| Compound | Symmetry | System | Theory | Remark | Result | measured |
|---|---|---|---|---|---|---|
| Al2 Ga1 N6 Y3 | #156 | - | PET-OMat-S (machine-learned potential) | - | atomic volume 14.6 Å3/atom | - |
| As1 P1 Sr1 Zn2 | #99 | - | RPBE | - | CBM effective mass 0.19 m_0 | - |
| Br1 Cs1 F1 Tl1 | #99 | - | DFT (LDA) | - | CBM effective mass 0.46 m_0 | - |
| BiSb3Se2Te4 | - | sheet, -0.5% biaxial strain in its plane | HSE06@PBE | - | calculated minimum vertical band gap 1.361 eV | - |
| Al3 As4 Ga1 | #164 | - | DFT-PBEsol | - | length of lattice vector a 3.746 Å; unit cell dimension c 12.09 Å; density 5.088 g/cm³; average distance from each atom to its closest neighbor 2.628 Å; minimum first-shell coordination distance d_min of As 2.617 Å; maximum first-shell As–neighbour separation r_max 2.679 Å | - |
| S1 Sn4 Te3 | #6 | - | SevenNet-l3i5 (machine-learned potential) | - | formation energy per atom -0.31 eV atom⁻¹ | - |
| Ruddlesden-Popper Ba2SnO4 | I4/mmm | - | vdW-DF-C09 | - | calculated band-gap energy 2.38 eV | - |
| Lu3Pt2PdBi3 | Imm2 | - | LAK | doubtful: it includes the strain energy of another functional's geometry | formation energy per atom -0.92 eV atom⁻¹ | - |
| α-quartz SiO2 | - | - | PBE+D3 | - | calculated minimum vertical band gap 6.194 eV | SiO2 (P42/mnm): optical gap = 8.75 eV (single crystal, 290 K, optical absorption threshold) |
| Bi3 Sb1 Zn4 | #187 | - | DFT-PBEsol | - | calculated band-gap energy 0.00 eV | - |
| Nb4 S5 Se3 | #156 | +3% biaxial (0001) strain at constant perpendicular cell length | rev-vdW-DF2 | - | energy relative to the unstrained structure 24.64 meV atom⁻¹; ⟨σ∥⟩ (tension positive) 5.920 GPa | - |
| VTaNbC3 | C2/m | C2/m order with 67% unlike pairs | DFT-r2SCAN | - | electronic DOS in a window of about ±0.4 eV centered on the Fermi energy 0.377 states/eV per atom | - |
| GeSb2SeTe3 | - | sheet | DFT-PBE | doubtful: the gap is so narrow that the bands may be inverted | CBM effective mass 0.10 m_0 | - |
| Ba1 Se1 | #225 | same cell size and shape as BaS | DFT-PBE | - | calculated band-gap energy 1.84 eV | unstrained Ba1 Se1 (Fm-3m): band gap = 3.7 eV |
| Ir2 Pd1 Pt1 Si4 | #6 | +1.6% biaxial (001) strain at constant perpendicular cell length | DFT-r2SCAN | - | electronic DOS in a window of about ±0.2 eV centered on the Fermi energy 0.152 states/eV per atom; energy relative to the unstrained structure 10.58 meV atom⁻¹; ⟨σ∥⟩ (tension positive) 6.962 GPa | - |
| Ge1 O2 | #92 | - | DFT (LDA) | doubtful | average distance from each atom to its closest neighbor 1.746 Å; length of lattice vector a 4.829 Å | a = 4.99, c = 7.06 Å (α-cristobalite type) |
| As1 Sc1 Se2 Te2 | #187 | - | PET-OMat-S (machine-learned potential) | doubtful: it includes the strain energy of another functional's geometry | formation energy per atom -0.48 eV atom⁻¹ | - |
| orthorhombic SiS2 | - | - | GW (G₀W₀@LDA) | - | calculated band-gap energy 4.25 eV | - |
| Pb3Si5C4 | P3m1 | at 4 GPa | SevenNet-l3i5 (machine-learned potential) | - | atomic volume 17.3 Å3/atom | - |
| ScRuGe2 | Fm-3m | - | SevenNet-0 (machine-learned potential) | - | formation energy per atom -0.53 eV atom⁻¹ | - |
| Ag3 I1 S1 | #146 | - | PET-MAD-S 1.6 (machine-learned potential) | - | Voigt–Reuss–Hill shear modulus 9.94 GPa; E_VRH 27.57 GPa; c11 55.76 GPa; c12 34.16 GPa; c13 33.71 GPa; c33 52.44 GPa | - |
| As2 Ga4 P1 Sb1 | #8 | - | DFT-PBEsol | without LO-TO splitting | maximum zone-center phonon frequency (no LO-TO splitting) 345 cm-1 | - |
| B1 LaP | - | - | PET-MAD-S 1.6 (machine-learned potential) | - | bulk modulus B 78 GPa | bulk modulus = 67 GPa |
| Sr2Ga3Al5 | P2 | at 2 GPa | PBE+D3(BJ) | - | electronic DOS in a window of about ±0.2 eV centered on the Fermi energy 0.223 states/eV per atom | - |